First-principles data

GaAuO3 [Cmmm] was studied in DFT-PBEsol, where its formation enthalpy equals -1.01 eV atom⁻¹.

D019 Ni<sub>3</sub>Sn was studied in r²SCAN+rVV10, where its average DOS within approximately ±0.2 eV of the Fermi level equals 0.570 states/eV per atom.

Within DFT-HSE06, SnNb2O6 [C2/c] (-3% biaxial strain in the (001) plane) is found to have a calculated VBM–CBM gap of 2.44 eV. Measurements on unstrained SnNb2O6 (C2/c) find a band gap of 2.3 eV.

Within ωB97X, trigonal ordered PbZnS<sub>1.5</sub>Se<sub>0.5</sub> [P3m1, no. 156] is found to have a volume of 28.1 Å^3/atom.